Hf3SnS8 (space group P-3m1)
functional: HSE06 hybrid DFT
calculated direct band gap: 0.60 eV
calculated electronic band gap Eg with SOC included: 0.59 eV

Li2LaAlO4 (space group P3121)
functional: HSE06 hybrid DFT
calculated direct band gap: 5.51 eV
mass per unit volume: 4.43 g/cm3

WBSe3 (space group R3m)
functional: HSE06+D3
calculated direct band gap: 2.24 eV
calculated electronic band gap Eg with SOC included: 1.37 eV
mass per unit volume: 8.19 g/cm3
energy relative to the most stable decomposition products: 10 meV/atom

SiO2 (space group I-42d)
functional: HSE06 hybrid DFT
calculated direct band gap: 7.72 eV
experiment: SiO2 (P42/mnm): optical gap 8.75 eV (single crystal, 290 K, optical absorption threshold)

CdAlAsS (space group Pca21)
functional: r2SCAN meta-GGA
calculated direct band gap: 1.95 eV

Na15LiSi7O20(O2)2 (space group P1)
functional: HSE06 hybrid DFT
calculated direct band gap: 5.11 eV
mass per unit volume: 2.44 g/cm3

U3Ni3Bi4 (space group I-43d)
functional: r2SCAN meta-GGA
calculated direct band gap: 0.18 eV
experiment: band gap 0.1 eV (Arrhenius fit of resistivity)

Ag4CrF7 (space group P21)
functional: HSE06 hybrid DFT
calculated direct band gap: 2.75 eV

La3Sc2Ga3O12 garnet
functional: HSE06 hybrid DFT
calculated direct band gap: 5.02 eV

Zn2Al2Se5 (space group P21)
functional: HSE06 hybrid DFT
calculated direct band gap: 3.10 eV

MgAl2Te2Se2 (space group R-3m)
functional: HSE06+D3
calculated direct band gap: 2.94 eV
calculated electronic band gap Eg with SOC included: 2.39 eV
mass per unit volume: 4.43 g/cm3
energy relative to the most stable decomposition products: 3 meV/atom

MgWN2 (space group P-6m2)
functional: HSE06 hybrid DFT
calculated direct band gap: 1.93 eV
calculated electronic band gap Eg with SOC included: 1.06 eV

GeMoO2(PO4) (space group P21/c)
functional: r²SCAN+U+rVV10
calculated direct band gap: 3.61 eV
calculated electronic band gap Eg with SOC included: 3.56 eV

Ca3Sc4O9 (space group R3)
functional: HSE06 hybrid DFT
calculated direct band gap: 5.99 eV

Li2Mo3S4 (space group P-1)
functional: HSE06 hybrid DFT
calculated direct band gap: 2.17 eV
calculated electronic band gap Eg with SOC included: 2.10 eV

Bi13O20 (space group P23)
functional: HSE06 hybrid DFT
calculated direct band gap: 1.81 eV
calculated electronic band gap Eg with SOC included: 1.78 eV
mass per unit volume: 9.10 g/cm3
energy relative to the most stable decomposition products: 33 meV/atom

Cd2Zn2PS2Br (space group P21)
functional: r²SCANh
calculated direct band gap: 1.73 eV
mass per unit volume: 4.56 g/cm3
energy relative to the most stable decomposition products: 68 meV/atom

SrCdB8O14 (space group Pm)
functional: HSE06 hybrid DFT
calculated direct band gap: 5.61 eV

ordered Hf0.5Zr0.5O2 (space group P-1)
functional: HSE06 hybrid DFT
calculated direct band gap: 5.44 eV

Bi5HgO5(NO3)4F3 (space group P1)
functional: HSE06 hybrid DFT
calculated direct band gap: 3.54 eV
calculated electronic band gap Eg with SOC included: 2.92 eV

Ac3SbTe3 (space group P213)
functional: HSE06 hybrid DFT
calculated direct band gap: 1.37 eV

BaCu4Se3 (space group Cmcm)
functional: HSE06 hybrid DFT
calculated direct band gap: 0.89 eV
calculated electronic band gap Eg with SOC included: 0.67 eV

Ta3TeBr7 (space group P3m1)
functional: HSE06 hybrid DFT
calculated direct band gap: 1.44 eV
calculated electronic band gap Eg with SOC included: 1.44 eV

Tl2WO4 (space group P-1)
functional: HSE06 hybrid DFT
calculated direct band gap: 3.23 eV